DFT results

Zn$_{3}$SeTe$_{2}$ (#119), +2.4% axial strain in the [001] direction
functional: SevenNet-l3i5 (machine-learned potential)
energy relative to the unstrained cell: 1.517 meV/atom
uniaxial stress, positive in tension: 0.757 GPa

HfVCSi (#160)
functional: PET-OMat-S (machine-learned potential)
shear modulus (Hill average): 53.20 GPa
Young's modulus (Hill average): 143.9 GPa
elastic constant C11: 245.7 GPa
elastic constant C12: 105.2 GPa
elastic constant C13: 125.5 GPa
elastic constant C33: 263.4 GPa

tin oxide Sn$_{5}$O$_{6}$ (#14), +1% axial strain in the [001] direction
functional: MACE-MPA-0+D3(BJ) (machine-learned potential)
energy relative to the unstrained cell: 0.340 meV/atom
uniaxial stress, positive in tension: 0.624 GPa

WSSe, freestanding sheet, biaxial strain ε$_{∥}$ = -0.75%
functional: PBEsol
energy relative to the unstrained cell: 1.984 meV/atom
mean in-plane stress, positive in tension: -1.306 N/m

chromium hafnium nitride CrHfN$_{2}$ (#123)
functional: SevenNet-l3i5 (machine-learned potential)
elastic constant C44: 46.69 GPa
Poisson's ratio (Hill average): 0.360
longitudinal speed of sound in a polycrystal: 5.784 km/s
transverse speed of sound in a polycrystal: 2.701 km/s
elastic Debye temperature: 412.4 K

Cd$_{2}$HgS$_{2}$Se (#44)
functional: Stillinger-Weber (force field)
lowest optical phonon at the zone centre (negative if imaginary): 74.49 cm⁻¹

platinum telluride PtTe (#186)
functional: r²SCAN
remark: doubtful: it includes the strain energy of another functional's geometry
energy relative to the R-3m structure: 262.4 meV/atom

K3NaFeCl6 (R-3m)
functional: r²SCAN
magnetic moment: 0.36 μB per atom

Al$_{4}$P$_{2}$AsSb (#25), +2% axial strain in the [010] direction
functional: r²SCAN
energy relative to the unstrained cell: 3.249 meV/atom
uniaxial stress, positive in tension: 2.259 GPa

calcium lead telluride CaPbTe$_{2}$ (#123), ε$_{biax}$ = +1.6% in the (001) plane
functional: TPSS
electron effective mass: 0.15 electron masses

strontium calcium titanium oxide SrCaTiO$_{4}$ (#107), ε$_{biax}$ = -2% in the (001) plane
functional: PBE
lattice constant a: 3.810 Å
lattice constant c: 12.50 Å
density: 4.385 g/cm³
mean distance to the nearest neighbour: 2.075 Å
shortest distance from Sr to its first shell of neighbours: 2.407 Å
longest distance from Sr to its first shell of neighbours: 2.703 Å

monoclinic InGaO$_{3}$, ε$_{biax}$ = +1.6% in the (001) plane
functional: PET-OMAD-S (machine-learned potential)
volume: 12.6 Å³ per atom
lab value: unstrained InGaO3 (P63/mmc): volume = 11.42 Å³/atom (diffraction)

Ta$_{2}$NbCo$_{9}$ intermetallic (#164)
functional: TPSS
density of states within about 0.4 eV of the Fermi level: 0.947 states/eV per atom

Li2MgZrO4 (I-4m2), -0.8% uniaxial strain along [001]
functional: PBEsol
volume: 9.8 Å³ per atom

Nb2O5 (Pmmn), -2% biaxial strain in the (010) plane
functional: PBEsol
energy relative to the unstrained cell: 10.08 meV/atom
mean in-plane stress, positive in tension: -5.802 GPa

TmSb (Fm-3m)
functional: r²SCAN
volume: 29.9 Å³ per atom
lab value: volume = 29.65 Å³/atom (diffraction)

platinum selenide PtSe$_{2}$, freestanding sheet, uniaxial strain ε$_{yy}$ = +1%, y in-plane and ⊥ shortest lattice vector
functional: r²SCAN
electron affinity: 4.41 eV

Ge5Si3 (P3m1), -2.4% uniaxial strain along [11-20], other dimensions held
functional: CHGNet 0.3.0 (machine-learned potential)
remark: without LO-TO splitting
highest zone-center phonon: 412 cm⁻¹

potassium zinc phosphide K$_{4}$ZnP$_{2}$ (#166), ε$_{biax}$ = -0.5% in the (0001) plane
functional: PBEsol
remark: doubtful
mean electronic relative permittivity: 4.725
long-wavelength refractive index (mean over directions): 2.174

titanium niobium nitride Ti$_{4}$NbN$_{5}$ (#166)
functional: rev-vdW-DF2
formation energy: -1.83 eV per atom

WMoSe4, sheet, +3% biaxial strain in its plane
functional: rSCAN
electron effective mass: 0.36 electron masses

TiC (P63/mmc)
functional: PBE+SOC
density of states within about 0.2 eV of the Fermi level: 0.119 states/eV per atom

SiGe (I-4m2)
functional: PBEsol
volume: 16.6 Å³ per atom

TiSn$_{2}$S$_{3}$Se$_{3}$ (#156), ε$_{biax}$ = -2.4% in the (0001) plane
functional: r²SCAN+D3(BJ)
strain normal to the (0001) plane: 1.646 %

CaZnAsBr (#160)
functional: PBEsol
volume: 33.1 Å³ per atom

Zr$_{2}$Zn intermetallic (#139)
functional: PET-MAD-S 1.6 (machine-learned potential)
bulk modulus: 92 GPa

SbFeSe$_{3}$ (#146), +0.8% axial strain in the [11$\bar{2}$0] direction
functional: PBEsol
lattice constant a: 6.724 Å
lattice constant c: 16.84 Å
density: 6.224 g/cm³
mean distance to the nearest neighbour: 2.482 Å
shortest distance from Se to its first shell of neighbours: 2.408 Å
longest distance from Se to its first shell of neighbours: 2.864 Å

In2SeS (P-3m1)
functional: RPBE+D3
calculated band gap: 0.52 eV

PbSi$_{7}$C$_{8}$ (#156), +0.75% axial strain in the [0001] direction
functional: GFN1-xTB (tight binding)
volume: 12.0 Å³ per atom

Ge2SSe, sheet, +2% biaxial strain in its plane
functional: WC
ionization energy: 4.84 eV

Sn$_{4}$Ge$_{3}$C (#215)
functional: PBE
volume: 26.0 Å³ per atom

SiC (#44)
functional: PBE
density of states within about 0.2 eV of the Fermi level: 0.245 states/eV per atom